Simulation summary

Crystal  Symmetry  Case  Theory  Remark  Magnetic moment [μB per atom]  lab value
TaPd2Ni  P4/mmm  -1.2% biaxial strain in the (001) plane  hybrid DFT (HSE06)  -  0.27  -
SrVF6  R-3m  +2% equibiaxial strain in (11-20)  revTPSS  -  0.12  -
Ce2PdZnO6  R-3  -  DFT (r2SCAN)  -  0.20  -
Na3MnH6  R-3  -1.2% equibiaxial strain in (11-20)  DFT (r2SCAN)  -  0.20  -
CrCu3Se4  P-43m  -  optB88-vdW  -  0.12  -
FeNi5  P-6m2  -  hybrid DFT (HSE06)  -  1.18  -
D03 Fe3Ge  -  [111] axis strained uniaxially by +1.2%  WC  -  1.54  unstrained Fe3Ge (Fm-3m): saturation moment per atom 1.323 μB (saturation magnetisation)
VMnIrNi  Pmmm  +2% strain along the [100] axis, no transverse cell relaxation  DFT (r2SCAN)  doubtful  0.61  -
Ni5Sn  Cmmm  -  DFT (PBEsol)  -  0.11  -
TiMnMo  Imma  -  DFT (r2SCAN)  doubtful  0.41  -
CrMn2Pt  P4/mmm  -  hybrid DFT (HSE06)  doubtful  0.99  -
Ni2AuIn  P4/mmm  at the lattice parameters of Pd2AuIn  LAK  -  0.30  -